First-principles data

formula, space group, system, theory, remark, atomic volume [Å³ per atom], observed
Ta2Ni0.25Si0.75, I4/mcm, substitutionally disordered alloy, r2SCAN, -, 16, -
Zr5Ge1.5Pt1.5, P63/mcm, random alloy, r2SCAN, -, 20, -
Mo3Si0.75Ga0.25, Pm-3n, random alloy, r2SCAN, -, 15, -
Mo0.75W0.25O3, P21/c, random alloy, r2SCAN, -, 13, -
monoclinic LaVO3, -, -, r2SCAN+U, -, 12, volume 12.05 Å³/atom (diffraction)
Sn(O1−xSx)2 (x = 0.369), P42/mnm, substitutionally disordered alloy, r2SCAN, "The cell didn't keep the structure that is given, since its atoms moved up to 1.6 Å from their sites, so its values are those of a distorted form", 17, -
CaRhO3, Cmcm, -, r2SCAN, -, 11, -
Co1−xRhx (x = 0.508), Fm-3m, substitutionally disordered alloy, r2SCAN, -, 13, -
In2Te, P-3m1, -, r2SCAN+rVV10, -, 30, -
Gd2Ti1.75Sn0.25O7, Fd-3m, substitutionally disordered alloy, r2SCAN, -, 12, -
(GdxLa1−x)2Sn2O7 (x = 0.875), Fd-3m, substitutionally disordered alloy, r2SCAN, -, 13, -
(GaxY1−x)2O3 (x = 0.9375), C2/m, substitutionally disordered alloy, r2SCAN, -, 11, -
Nb0.5Ta0.5Al3, I4/mmm, random alloy, r2SCAN, -, 16, -
SnVO4, Cmmm, -, r2SCAN+U, -, 11, -
LaPd2Ga0.5Sb1.5, P4/nmm, substitutionally disordered alloy, r2SCAN, -, 22, -
CaBi2O6, P-31m, -, r2SCAN, -, 15, -
Gd2TiRuO7, Fd-3m, substitutionally disordered alloy, r2SCAN, -, 12, -
Cu2ZnGeS1.5Se2.5, I-42m, substitutionally disordered alloy, r2SCAN, -, 20, -
PdxNi1−xTe2 (x = 0.5), P-3m1, substitutionally disordered alloy, r2SCAN+rVV10, -, 24, -
LaGdO2Br2, P4mm, -, r2SCAN+rVV10, -, 21, -
Tl2Cu(SeO4)2·6H2O, P21/c, -, r2SCAN, -, 11, -
SnxZr1−xO2 (x = 0.881), P42/mnm, substitutionally disordered alloy, r2SCAN, -, 12, -
CaBiO3, P21/c, -, r2SCAN, -, 14, -
La0.875Sc0.125VO4, I41/amd, random alloy, r2SCAN, -, 15, -
Cu3As0.125Sb0.875Se4, I-42m, substitutionally disordered alloy, r2SCAN, -, 22, -
Ca(VxAl1−x)2O4 (x = 0.125), Pnma, substitutionally disordered alloy, r2SCAN+U, -, 10, -
PuOI, P4/nmm, -, r2SCAN+rVV10, -, 25, volume 24.97 Å³/atom (diffraction)
BaAs2, Pc, -, r2SCAN+rVV10, -, 29, volume 28.99 Å³/atom (diffraction)
Lu(SH)S, Cmc21, -, r2SCAN+rVV10, -, 22, -
CrNb3S6, P6322, -, r2SCAN, -, 18, -
Ruddlesden-Popper Sr3Mn2O7, -, -, r2SCAN+U, -, 12, -
alpha-Cu2P2O7, -, -, r2SCAN, -, 11, volume 10.97 Å³/atom (diffraction)